Computed values

sodium sulfide (NaS₂) (#122) by PBEsol+D3(BJ) → calculated max. energy gap near EF 1.914 eV, calculated highest occupied to lowest unoccupied eigenvalue gap 1.914 eV
Mo₂SSe₃ (#156) by HSE06@PBE → calculated max. energy gap near EF 1.151 eV, calculated highest occupied to lowest unoccupied eigenvalue gap 1.151 eV
Zn₃S₂Se (#8) by HSE06@PBE → calculated max. energy gap near EF 2.657 eV, calculated highest occupied to lowest unoccupied eigenvalue gap 2.657 eV
In₂GeSiO₇ (#8), neutral v(O) center (site 5 of 5), 33-atom cell by DFT-PBEsol → calculated max. energy gap near EF 1.511 eV, calculated highest occupied to lowest unoccupied eigenvalue gap 1.511 eV
strontium gold oxide (SrAu₂O₄) (#88), neutral v(Sr) center, 28-atom cell by DFT-PBEsol → calculated max. energy gap near EF 1.388 eV, calculated highest occupied to lowest unoccupied eigenvalue gap 0.000 eV
barium zirconium tin oxide (Ba₂ZrSnO₆) (#87) by DFT-PBEsol → calculated max. energy gap near EF 4.129 eV, calculated highest occupied to lowest unoccupied eigenvalue gap 4.129 eV [observed: BaZr0.5Sn0.5O3 (alloy, Pm-3m): band gap = 4.2 eV (UV-vis diffuse reflectance at room temperature)]
Ga₂Al₂P₃As (#160), neutral Al(Ga) center (next to 4 P), 32-atom cell by DFT-r2SCAN → calculated max. energy gap near EF 1.708 eV, calculated highest occupied to lowest unoccupied eigenvalue gap 1.708 eV
Se (#152), Br(Se) center, 1 in 27 by PBE+D3(BJ) → calculated max. energy gap near EF 0.224 eV, calculated highest occupied to lowest unoccupied eigenvalue gap 0.000 eV [observed: undoped Se (P3121): band gap = 1.8 eV (0 K)]
ilmenite-type MnGeO3 (R-3) by DFT-HSE06 → calculated max. energy gap near EF 3.533 eV, calculated highest occupied to lowest unoccupied eigenvalue gap 3.533 eV, maximum atom-resolved spin moment 4.568 Bohr magnetons [observed: ordered moment = 4.6 μB (for Mn, 4.2 K, time-of-flight neutron powder diffraction)]
Mo₄SeTe₇ (#156), neutral Mo(Te) center (site 5 of 7), 36-atom cell by DFT-HSE06 → calculated max. energy gap near EF 0.326 eV, calculated highest occupied to lowest unoccupied eigenvalue gap 0.000 eV
aluminum nitride (AlN) by B3LYP → calculated max. energy gap near EF 6.155 eV, calculated highest occupied to lowest unoccupied eigenvalue gap 6.155 eV [observed: band gap = 6.2 eV (adamantine, 300 K)]
rutile TiO₂, Bi(Ti) center, 1 in 8 by DFT-PBE (remark: doubtful) → calculated max. energy gap near EF 0.683 eV [observed: undoped TiO2 (rutile, P42/mnm): band gap = 3.05 eV]
Cd₂ZnSTe₂ (#156) by HSE06@PBE → calculated max. energy gap near EF 1.000 eV, calculated highest occupied to lowest unoccupied eigenvalue gap 1.000 eV
TiSn2Se6 (P-3m1) by DFT-HSE06 → calculated max. energy gap near EF 0.766 eV, calculated highest occupied to lowest unoccupied eigenvalue gap 0.766 eV
monoclinic HfO₂, N(O) center (4-fold site), 6.25% N by PBE0 → calculated max. energy gap near EF 3.182 eV, calculated highest occupied to lowest unoccupied eigenvalue gap 2.812 eV, M_tot per cell 1 Bohr magnetons, maximum atom-resolved spin moment 0.499 Bohr magnetons [observed: undoped HfO2 (monoclinic, P21/c): band gap = 5.7 eV]
scandium indium nitride (Sc₄InN₅) (#166) by DFT-HSE06 → calculated max. energy gap near EF 1.476 eV, calculated highest occupied to lowest unoccupied eigenvalue gap 1.476 eV
LiBaP (P31m), Se substituting for P (next to 3 Ba and 6 Li), 1 in 9 by DFT-PBEsol → calculated max. energy gap near EF 0.632 eV, calculated highest occupied to lowest unoccupied eigenvalue gap 0.000 eV
Ga₄NP₃ (#115), neutral Pᵢ center, 32-atom cell by DFT-PBEsol (remark: doubtful) → calculated max. energy gap near EF 0.202 eV
CdHgZnTe3 (Imm2), neutral Cd vacancy, 30-atom cell by DFT-PBE → calculated max. energy gap near EF 0.322 eV, calculated highest occupied to lowest unoccupied eigenvalue gap 0.000 eV
tetragonal perovskite BaTiO₃, neutral Ti(Ba) center, 40-atom cell by r2SCANh (remark: doubtful: the moment doesn't fit the electron count, so bands are partly filled on this k-mesh) → calculated max. energy gap near EF 1.900 eV, calculated highest occupied to lowest unoccupied eigenvalue gap 0.000 eV, M_tot per cell 1.5 Bohr magnetons, maximum atom-resolved spin moment 0.607 Bohr magnetons [observed: undoped BaTiO3 (perovskite, P4mm): band gap = 3.3 eV (approximate)]
InGa2AlO6 (Cm), neutral O vacancy (next to 2 Ga), 30-atom cell by DFT-PBE → calculated max. energy gap near EF 2.510 eV, calculated highest occupied to lowest unoccupied eigenvalue gap 2.510 eV
H₁₂CrN₄Cl₂I (#12) by DFT-PBEsol → calculated max. energy gap near EF 2.192 eV, calculated highest occupied to lowest unoccupied eigenvalue gap 2.192 eV
SnOS (#198), Zr(Sn) center, 1 in 8 by HSE06@PBE → calculated max. energy gap near EF 1.313 eV, calculated highest occupied to lowest unoccupied eigenvalue gap 1.313 eV
m-ZrO₂ by HSE06@PBE → calculated max. energy gap near EF 5.552 eV, calculated highest occupied to lowest unoccupied eigenvalue gap 5.552 eV [observed: band gap = 5.5 eV]